Calculations on tetragonal O6PbSrTi2 (space group P4/mmm) with SevenNet-l3i5 (machine-learned potential) yield a volume of 12 Å³/atom.

With LDA, we obtain for orthorhombic Mo5Ta3 (space group Pmmm) a volume of 16 Å³/atom.

Calculations on CdZnO2 (space group P3m1) (-0.75% biaxial strain in the (10-10) plane) with revPBE+D3 yield a volume of 15 Å³/atom.

Calculations on tetragonal CsNaSe (space group P4/nmm) with revPBE yield a volume of 44 Å³/atom. When it is measured, the volume is 33.56 Å³/atom (diffraction).

With GFN1-xTB (tight binding), we obtain for monoclinic AsIn4P3 (space group Cm) ((010)-plane biaxial strain: +1%) a volume of 27 Å³/atom.

With MACE-MPA-0 (machine-learned potential), we obtain for cubic HfLaNaO6Ti (space group F-43m) a volume of 13 Å³/atom.

Calculations on PdNiGeSi (space group Pm) (+4.5% biaxial strain in the (001) plane) with PBEsol yield a volume of 14 Å³/atom.

With PW91, we obtain for L12 AuCu3 a volume of 14 Å³/atom. In the lab, AuCu3 (Pm-3m) shows a volume of 13.08 Å³/atom (diffraction).

With CHGNet 0.3.0+D3(BJ) (machine-learned potential), we obtain for tetragonal As3RbZn4 (space group P4/mmm) (-0.8% [110] uniaxial strain) a volume of 22 Å³/atom. In the lab, unstrained As3RbZn4 (P4/mmm) shows a volume of 22.52 Å³/atom (200 K, diffraction).

Calculations on hexagonal close-packed aluminium ((0001)-plane biaxial strain: -0.8%) with MEAM (force field) yield a volume of 16 Å³/atom. Experimentally, unstrained Al (Fm-3m) has a volume of 16.60 Å³/atom (diffraction).

With SCAN, we obtain for SnGe (space group P63mc) a volume of 29 Å³/atom.

With LDA, we obtain for Ag2BiGaO4 (space group P-3m1) a volume of 14 Å³/atom.